Crystal & Space group & Case & Functional & Remark & Result & observed \\
\hline
Ru-Ni compound Ru$_{5}$Ni$_{3}$ & P-6m2 & (11-20) surface, 4.0 Å film & GAM & - & WF 4.3 eV & - \\
orthorhombic MgSiN2 & Pna21 & Ru substituting for Si, 1 in 8 & PBE0 & - & calculated maximum gap around the Fermi energy 3.169 eV; calculated gap between the highest occupied and lowest unoccupied levels 3.169 eV & undoped MgSiN2 (wurtzite-type superstructure, orthorhombic, Pna21): band gap 5.6 eV (powder, X-ray absorption and emission spectroscopy) \\
Mo-Pt-Al compound Mo$_{6}$PtAl & P-4m2 & neutral Mo on the Pt site, 32-atom cell & rVV10 & - & DOS near E$_{F}$ (about ±0.4 eV) 0.723 states/eV per atom & - \\
SrRhGa & P4/nmm & (100) surface, 17.4 Å film & HISS & - & calculated energy band gap 0.0 eV & - \\
rutile-type iridium oxide & - & S replacing O, 1 in 16 & LDA & doubtful: it includes the strain energy of another functional's geometry & energy of substitution 2.7 eV & - \\
Sc-Hf-Ti compound Sc$_{14}$HfTi & Amm2 & - & r²SCAN & - & lattice constant a 10.26 angstrom; b 6.562 angstrom; cell parameter along the c axis 11.44 angstrom & - \\
thorium iridium silicide (ThIrSi$_{3}$) & I4mm & neutral Si on the Ir site, 25-atom cell & TASK & - & DOS near E$_{F}$ (about ±0.4 eV) 0.364 states/eV per atom & - \\
Ti$_{2}$S$_{2}$SeTe & Pm & - & HSE06+D3(BJ) & - & calculated energy band gap 0.0 eV & - \\
Ag$_{3}$TeSe$_{3}$Br & R3m & Sb replacing Se, 1 in 12 & LAK & doubtful: it includes the strain energy of another functional's geometry & energy of substitution 0.9 eV & - \\
(11-20) molybdenum dinitride surface & P-6m2 & 8.7 Å film & r²SCAN & - & WF 3.2 eV & - \\
scandium silver hafnium selenide (ScAgHfSe$_{4}$) & Imma & - & r2SCAN0 & - & calculated energy band gap 2.0 eV & - \\
rock-salt HfN & Fm-3m & Ag substituting for Hf, 1 in 27 & HSE06 & doubtful & DOS near E$_{F}$ (about ±0.4 eV) 0.216 states/eV per atom & - \\